First-principles data

Sm2Se2S in Pnma; r²SCAN+rVV10; shear modulus 35 GPa; elastic modulus 91 GPa
Ga4AsP3 in P-43m, #215; r2SCAN; optical dielectric constant calculated with r2SCAN 9.82
LiIrO3 in Cmcm, (010) surface; r2SCAN; surface energy 0.6 J m⁻²
HgCr2S4 in Fd-3m; r2SCAN; atomic volume 19 Å³/atom
half-Heusler TiPtSn; r²SCAN+rVV10; E_form -0.9 eV/atom
L21 Rh2CuSn (1 1 0); r2SCAN; surface energy 1.7 J m⁻²
La5RhSb2 in Pnma, #62; r²SCAN+rVV10; shear modulus 24 GPa; elastic modulus 64 GPa
Zn2SnSiP4 in I-4, #82; HSE06; calculated E_g 1.9 eV
Ni2VAl in Fm-3m; r2SCAN; net magnetization 0.0 μB/atom
SmCoSi2 in Cmcm, (131) surface; r2SCAN; molecular NH3 adsorption energy (DFT, r2SCAN) -0.98 eV
ScGa24B7N32 in P1, #1, NSP calculation; r2SCAN; crystal density 5.58 g cm⁻³; cohesive energy of the solid 4.84 eV/atom
Y24Cu7NiO48 in P-1; r²SCAN+U; shear modulus 68 GPa; elastic modulus 178 GPa
Mg15PdHf8O32 in P1; r2SCAN; atomic volume 13 Å³/atom
Nb3B3C (0 1 0) in Cmcm, #63; r2SCAN (remark: on the Nb side of (010), next to Nb); final-state energy for H2O dissociation onto adjacent sites (r2SCAN) -2.54 eV
K3ScSi2O7 in P6_3/mmc, #194; r²SCAN+rVV10; net magnetization 0.0 μB/atom
Ca4Ti4O11 in P1, #1; r²SCAN+U; E_form -3.3 eV/atom
Cu2ZnSiSeS3 in Cm; r²SCAN+rVV10; E_form -0.6 eV/atom
1T-HfSe2 in P-3m1; an optimally tuned hybrid with spin-orbit coupling; calculated E_g 1.2 eV [expt.: band gap 1.13 eV (n-type)]
W2Al in I4/mcm, #140; r2SCAN; net magnetization 0.0 μB/atom
ScZr2In (1 1 1) in P4/mmm, #123; r²SCAN+rVV10; surface energy 1.7 J m⁻²
Fe7Ir (2 1 1) in Im-3m, #229; r2SCAN; surface energy 2.6 J m⁻²
uranium tetraaluminide (UAl4) in Imma, #74, (1 0 0) surface; r2SCAN; electron work function 3.8 eV
CaMnGe in P4/nmm; r2SCAN; largest local moment 3.91 μ_B; magnetization 0.00 T; energy of the lowest non-ferromagnetic order relative to the ferromagnetic state -320 meV per magnetic atom [expt.: ordered moment 3.34 μB (powder, for Mn, neutron diffraction)]
VIn15Sb8P8 in C2, #5; r²SCAN+rVV10; E_form -0.2 eV/atom